Calculations on LuFeO3 (Cmcm) with r²SCAN+U yield a volume per atom of 10.7 Å³ per atom. In the lab, LuFeO3 (Pnma) shows a volume of 10.94 Å³/atom (diffraction).
With DD-RSH-CAM with spin-orbit coupling, we obtain for defect chalcopyrite CdAl2S4 (I-4) a computed band gap of 4.71 eV. Experimentally, it has a band gap of 4.2 eV (tetragonal, approximate).
With r²SCAN+rVV10, we obtain for NaLiTeO4 (P2/m) a shear modulus G of 34 GPa and a modulus of elasticity of 85.7 GPa.
Calculations on magnesite (MgCO3) with PBE yield a computed band gap of 5.02 eV.